Computed values

formula	symmetry	functional	remark	result	lab value
UO2	Pnma	DFT (r2SCAN)	-	largest atomic magnetic moment 1.63 μB; magnetisation μ_0M 0.60 T; absolute value of the spin polarization at E_F 100 %; energy by which FM order is favored over the best competing order 14 meV per magnetic atom	UO2 (fluorite, Fm-3m): ordered moment 1.78 μB (single crystal, for U, 5 K, neutron diffraction)
BaMnS2	Pnma	DFT (r2SCAN)	-	largest atomic magnetic moment 4.01 μB; magnetisation μ_0M 0.00 T; energy by which FM order is favored over the best competing order -152 meV per magnetic atom	-
CsKMnSe4	Cc	DFT (r2SCAN)	-	largest atomic magnetic moment 4.19 μB; magnetisation μ_0M 0.00 T; energy by which FM order is favored over the best competing order -37.7 meV per magnetic atom	-
EuSO4 (europium(II) sulfate)	P21/c	DFT (r2SCAN)	the magnetic order is undecided	largest atomic magnetic moment 6.80 μB; magnetisation μ_0M 1.03 T; energy by which FM order is favored over the best competing order 0.0 meV per magnetic atom	-
MnVSiO4	Imma	r2SCAN+U	-	largest atomic magnetic moment 4.17 μB; magnetisation μ_0M 0.00 T; energy by which FM order is favored over the best competing order -210 meV per magnetic atom	-
Fe3TiO6	Cm	r2SCAN+U	-	largest atomic magnetic moment 3.90 μB; magnetisation μ_0M 0.44 T; energy by which FM order is favored over the best competing order -128 meV per magnetic atom	-
CuFeI3	C2221	r2SCAN+rVV10	-	largest atomic magnetic moment 3.39 μB; magnetisation μ_0M 0.00 T; energy by which FM order is favored over the best competing order -26 meV per magnetic atom	-
FeF4	Im-3	DFT-PBE	-	largest atomic magnetic moment 2.89 μB; magnetisation μ_0M 0.58 T; energy by which FM order is favored over the best competing order 0.9 meV per magnetic atom	-
CrBO3 (chromium(III) borate)	R-3c	r2SCAN+U	the magnetic order is undecided	largest atomic magnetic moment 2.49 μB; magnetisation μ_0M 0.81 T; energy by which FM order is favored over the best competing order 0.0 meV per magnetic atom	-
Cs3NiO2(O2)2	C2/m	r2SCAN+U	the magnetic order is undecided	largest atomic magnetic moment 0.80 μB; magnetisation μ_0M 0.15 T	-
MnVCl6	Fdd2	DFT-PBE	-	largest atomic magnetic moment 3.76 μB; magnetisation μ_0M 0.00 T; energy by which FM order is favored over the best competing order -1 meV per magnetic atom	-
rutile FeF2	P42/mnm	DFT (r2SCAN)	-	largest atomic magnetic moment 3.39 μB; magnetisation μ_0M 0.00 T; energy by which FM order is favored over the best competing order -34.1 meV per magnetic atom	ordered moment 4 μB (for Fe, 23 K); FeF2 (amorphous): saturation moment per atom 1.3 μB (film, approximate; saturated at high field, below 21 K, magnetization)
Ag5Fe3In2S10	Pm	DFT (r2SCAN)	-	largest atomic magnetic moment 3.46 μB; magnetisation μ_0M 0.00 T; energy by which FM order is favored over the best competing order -383 meV per magnetic atom	-
Ba2NiIrO6	Fm-3m	r2SCAN+U	-	largest atomic magnetic moment 1.76 μB; energy by which FM order is favored over the best competing order 4 meV per magnetic atom	-
CeAuSb2	P4/nmm	DFT (r2SCAN)	-	largest atomic magnetic moment 0.92 μB; magnetisation μ_0M 0.10 T; absolute value of the spin polarization at E_F 44 %; energy by which FM order is favored over the best competing order 2 meV per magnetic atom	ordered moment 1.8 μB (single crystal, for Ce, 2 K, neutron diffraction), saturation moment per atom 0.4125 μB (single crystal, in a saturating field, along c, 1.5 K, vibrating sample magnetometry up to 30 T)
SrMnGe2	I-4m2	DFT (r2SCAN)	-	largest atomic magnetic moment 3.87 μB; magnetisation μ_0M 0.00 T; absolute value of the spin polarization at E_F 0.0 %; energy by which FM order is favored over the best competing order -127 meV per magnetic atom	-